Crystal & Symmetry & System & Theory & Computed smallest direct gap [eV] & measured \\
\hline
Al$_5$P$_2$AsSb$_2$ & #160 & - & HSE06 & 1.224 & - \\
chalcopyrite cadmium germanium diarsenide & - & under 2 GPa & TASK & 0.713 & CdGeAs2 (I-42d) at ambient pressure: band gap = 0.53 eV \\
K2Li2SeTe & P4mm & - & DD-r²SCANH & 4.267 & - \\
BaSr$_2$CaTe$_4$ & #10 & +1% biaxial strain in (100), no Poisson relaxation & r²SCAN+SOC & 1.815 & - \\
rubidium hexafluorotantalate(V) & #225 & - & r²SCANh & 8.290 & - \\
iron disilicide & #136 & - & evGW0@r²SCAN & 1.003 & FeSi2 (β, Cmce): smallest direct gap = 0.89 eV (85 K, optical measurements) \\
orthorhombic yttrium indate & - & biaxial ε$_∥$ = +1.6%, (010) plane & r²SCAN+D3(BJ) & 3.387 & - \\
La$_2$OS$_2$ & #129 & - & HSEsol & 0.696 & - \\
TiZrSnS6 & Cm & +0.8% biaxial strain in the (001) plane & TASK & 1.276 & - \\
BeZnSeTe & #156 & under 1 GPa & LDA & 1.383 & - \\
InGa$_2$P$_3$ & #25 & in the InGa$_2$As$_3$ lattice & r2SCAN & 0.854 & - \\
La$_4$Ti$_3$O$_{12}$ & #148 & biaxial ε$_∥$ = +2.4%, (11$\bar{2}$0) plane & HISS & 5.289 & unstrained La4Ti3O12 (R-3): band gap = 3.95 eV (powder, diffuse reflectance onset) \\
BaCd$_2$O$_3$ & #71 & - & HSE06 & 1.857 & - \\
LiBaBi & #194 & - & evGW0@r²SCAN & 1.296 & - \\
LiCaAs & #187 & - & HSE06 & 1.848 & - \\
Sn$_2$ZrF$_8$ & #12 & - & vdW-DF3-opt1 & 3.865 & - \\